[LDA] VMoSi₃Ge in Cm, #8: atomic volume = 13.1 Å³ per atom
[HSE06+D3] R-31 in P2₁, #4 (remark: doubtful: two programs disagree under rVV10): atomic volume = 13.9 Å³ per atom [measured: volume = 13.39 Å³/atom (30 K, diffraction)]
[r2SCAN] Zn₂GeS₄ in I-42m, #121: atomic volume = 21.2 Å³ per atom
[HSE12s] Ba₂Br₅ in Ibam, #72, (001) biaxial strain, ε = -0.75%: atomic volume = 32.7 Å³ per atom
[PET-MAD-S 1.6 (machine-learned potential)] YScCuAg in P4mm, #99: atomic volume = 20.4 Å³ per atom
[r2SCAN+rVV10] Ga₂Al₂BSb₅ in R3m, #160: atomic volume = 26.7 Å³ per atom
[r2SCAN+rVV10] Pb4SeTe3 in P4/mmm: atomic volume = 32.9 Å³ per atom
[MACE-MPA-0 (machine-learned potential)] RbCs₂P in Fm-3m, #225: atomic volume = 39.9 Å³ per atom
[r2SCAN] YScAg4 in Cmmm: atomic volume = 19.9 Å³ per atom
[HSE06] BaPt2As in I-42d, -1% uniaxial strain along [110]: atomic volume = 27.6 Å³ per atom
[HSE06] YScInN₃ in Imm2, #44: atomic volume = 12.8 Å³ per atom
[r2SCAN] MgZn₂S₃ in P3m1, #156: atomic volume = 20.5 Å³ per atom
[PBEsol] BaAg2Sn3 in P6/mmm: atomic volume = 26.1 Å³ per atom
[HSE12] bismuth indate in Pnma, #62: atomic volume = 13.6 Å³ per atom [measured: volume = 13.99 Å³/atom (diffraction)]
[PBEsol] lead(IV) oxide in C2/m, #12: atomic volume = 14.8 Å³ per atom [measured: PbO2 (P42/mnm): volume = 13.88 Å³/atom (diffraction)]
[AM05] Ge₅Si₂C in Cmm2, #35: atomic volume = 19.0 Å³ per atom
[PET-OMat-S (machine-learned potential)] Al₂SbAs in P4/mmm, #123, ε_[110] = +1.2%, uniaxial: atomic volume = 21.6 Å³ per atom
[rev-vdW-DF2] MgCdO₂ in R-3m, #166, (0001) biaxial strain, ε = +2%: atomic volume = 11.7 Å³ per atom
[r2SCAN] In₂Ga₂BAs₅ in I-4m2, #119: atomic volume = 22.9 Å³ per atom
[HSE06] L12 TiRh₃, ε_[001] = -1.5%, uniaxial: atomic volume = 13.7 Å³ per atom [measured: unstrained TiRh3 (Pm-3m): volume = 13.96 Å³/atom (diffraction)]
[PBEsol] Li₂LaPd₂ in Fmmm, #69: atomic volume = 19.0 Å³ per atom
[PET-OMat-S (machine-learned potential)] gallium orthoniobate in F-43m, #216, ε_[110] = +1.5%, uniaxial: atomic volume = 26.0 Å³ per atom [measured: unstrained GaNbO4 (C2): volume = 12.59 Å³/atom (diffraction)]
[r2SCAN] lithium chloride in P6₃/mmc, #194: atomic volume = 19.6 Å³ per atom [measured: LiCl (Fm-3m): volume = 17.00 Å³/atom (diffraction)]
[SevenNet-0 (machine-learned potential)] InGa₂B₂P₅ in R3m, #160, under 1.5 GPa pressure: atomic volume = 17.1 Å³ per atom